| Formula | Space group | System | Method | Remark | Result | experiment |
|---|---|---|---|---|---|---|
| Bi₆IrO₁₂ | P1̄ | - | r2SCAN meta-GGA | - | modulus of rigidity (G) 28 GPa; Young's modulus of elasticity 68 GPa | - |
| As₃S₆Sc | P1̄ | - | r2SCAN+rVV10 | - | V/N 26 Å^3/atom | - |
| HfO2 | P42/nmc | gap: HSE06, wavelength: 589, thickness: 500 | an independent-particle absorption spectrum (r2SCAN, shifted to HSE06's gap) | - | computed energy of the absorption threshold above the fundamental gap 0.09 eV; index of refraction at 589 nm 2.14; birefringence at 589 nm 0.094 | HfO2 (phase not stated): refractive index 1.95 (infrared) |
| CoN₄Sc₂V | P1̄ | - | r2SCAN meta-GGA | - | maximum local magnetic moment 1.16 μB; magnetisation μ_0M 0.00 T; lowest energy among non-FM spin configurations, referenced to FM -41 meV per magnetic atom | - |
| O₆RuSiY | P3̄1c | - | HSE06 hybrid DFT | - | computed smallest direct gap 2.66 eV | - |
| NiO₆Sc₃ | P3̄m1 | - | r2SCAN+U | the magnetic order is undecided | net spin moment 0.1 Bohr magnetons per atom | - |
| bismuth trioxide | Pc | - | r2SCAN meta-GGA | - | V/N 17 Å^3/atom | Bi2O3 (P-421c): volume 16.91 Å³/atom (diffraction) |
| LiNaS | Pnma | - | r2SCAN+rVV10 | - | bulk modulus B 41 GPa | - |
| MgO₄Ti₃ | P1̄ | - | r2SCAN+U | - | net spin moment 0.0 Bohr magnetons per atom | - |
| Ga₂O₆Ru | Pna2₁ | - | HSE06 hybrid DFT | - | computed E_gap 2.0 eV | - |
| CuNi₄O₅ | C2/m | - | r2SCAN+U | - | maximum local magnetic moment 1.65 μB; magnetisation μ_0M 0.00 T; lowest energy among non-FM spin configurations, referenced to FM -97 meV per magnetic atom | - |
| MgHfAl | Cmcm | - | r2SCAN meta-GGA | - | E_form -0.2 eV per atom | - |